Pd₅BiSe₂, In_Bi center in a sheet, on 1 of 4 sublattice sites
functional: SevenNet-l3i5 (machine-learned potential)
substitution energy: -0.82 eV

TaNbCSe2 (space group P3m1), sheet, 1 layer
functional: rev-vdW-DF2
cleavage energy Ecl: 0.42 J m⁻²

Ga8TeSe3S4 (space group Cm)
functional: rVV10
arithmetic mean of the Voigt and Reuss shear moduli: 17.27 GPa
aggregate Young's modulus Y (VRH): 43.77 GPa
Poisson's ratio νH in the Hill approximation: 0.267

palmierite-type barium orthovanadate, Hf_V center, on 1 of 4 sublattice sites
functional: DD-r²SCANH
theoretical largest gap near EF: 3.498 eV
theoretical occupied-unoccupied gap: 2.818 eV
cell spin magnetic moment: 1 Bohr magnetons
largest local spin magnetic moment μ_spin: 0.424 Bohr magnetons
experiment: undoped Ba3V2O8 (R-3m): band gap = 3.57 eV (powder, UV-vis diffuse reflectance)